Calculated properties

Task: estimate the r²SCAN, harmonic result for ZrZnGa2 intermetallic (space group P4/mmm, tetragonal).
Answer: lowest Γ-point optical phonon frequency (r2SCAN, negative if imaginary) 120 cm^-1, frequency of the top phonon branch at Γ at the r2SCAN level, ignoring LO-TO splitting 241 cm^-1, min. cell-doubling phonon freq. (r2SCAN, imaginary as negative) 59 cm^-1, largest imaginary phonon frequency (r2SCAN, given as negative, 0 if none) 0 cm^-1, ω_max (r2SCAN) 261 cm^-1 and average phonon frequency (r2SCAN) 156 cm^-1

Q: What does DFT-r2SCAN give for BaSi6 (barium silicide) (space group Cmcm, orthorhombic)?
A: The density is 3.62 g/cm^3, the decomposition energy (negative if stable) is 104 meV/atom, the atomization energy per atom is 4.38 eV atom⁻¹ and the N(E_F) is 0.34 per eV per atom.

Task: estimate the DFT-HSE06 result for SrGeSeS (space group P21, monoclinic).
Answer: calculated direct gap E_g^dir 2.31 eV

Q: What does r²SCAN+rVV10 give for CaNiN (calcium nickel nitride) (space group P42/mmc, tetragonal)?
A: The formation energy is -0.79 eV atom⁻¹.

Task: estimate the vdW-DF3-opt2 result for ZrTe3 (space group P21/m).
Answer: average volume per atom 28.9 Å³/atom
Experimentally, it has a volume of 28.95 Å³/atom (293 K, diffraction).

Q: What does DFT-r2SCAN give for LiSnAs (lithium tin arsenide) (space group Pca21, orthorhombic)?
A: The density is 5.07 g/cm^3 and the atomization energy per atom is 2.93 eV atom⁻¹.

Task: estimate the G0W0 with spin-orbit coupling result for Cs2NaSbF6 (space group Fm-3m, cubic).
Answer: calculated E_g 7.08 eV

Task: estimate the DFT-HSE06 result for BaO (barium oxide) (space group F-43m, cubic).
Answer: magnetic moment 0.00 Bohr magnetons per atom

Task: estimate the evGW0 from r²SCAN result for Li2GeO3 (lithium metagermanate) (space group Cmc21, orthorhombic).
Answer: minimum direct band gap (evGW0) 7.50 eV
In experiments on it, the optical gap is 6.0 eV.

Task: estimate the r²SCAN+rVV10 result for delafossite copper tantalum nitride (space group R-3m, rhombohedral).
Answer: magnetic moment 0.00 Bohr magnetons per atom

Task: estimate the DFT-HSE06 result for CuGaGeTe4 (space group I-4, tetragonal).
Answer: calculated direct gap E_g^dir 1.23 eV

Q: What does r²SCAN+rVV10 give for RbAuTe (rubidium gold telluride) (space group Cmcm, orthorhombic)?
A: The density is 5.82 g/cm^3, the decomposition energy (negative if stable) is 26 meV/atom and the atomization energy per atom is 3.10 eV atom⁻¹.

Task: estimate the r²SCAN+rVV10 result for NaTlBi2 (space group P4/mmm).
Answer: average volume per atom 29.4 Å³/atom

Q: What does DFT-PBEsol give for YbRu2Si2 (ytterbium ruthenium silicide) (space group I4/mmm, tetragonal)?
A: The formation energy is -0.80 eV atom⁻¹.

Q: What does PBEsol, quasi-harmonic to first order give for NdScNi4 (space group F-43m)?
A: The average linear thermal expansion coefficient at room temperature (PBEsol) is 12.7 10⁻⁶/K, the mean linear CTE (300–1000 K, PBEsol) is 13.4 10⁻⁶/K, the average Grüneisen parameter at room temperature (PBEsol) is 1.86 and the α_V B_T (300 K, PBEsol) is 5.13 MPa/K.

Task: estimate the a calculation of effective masses (r²SCAN on HSE06's structure, without spin-orbit coupling) result for GaSe (gallium selenide) (space group R3m, rhombohedral).
Answer: average hole effective mass 0.86 m_e, conduction-band density of states effective mass 0.20 m_e, lightest principal electron mass 0.16 m_e, maximum directional electron effective mass 0.35 m_e, splitting between the lowest and next conduction bands at the conduction band minimum 1.20 eV and hole density-of-states effective mass 2.76 m_e
When GaSe (phase not stated) is measured, the hole mass is 0.5 m_e (density-of-states, approximate value, p-type, Hall constant) and the electron mass is 0.3 m_e (along c, direct-gap conduction band minimum).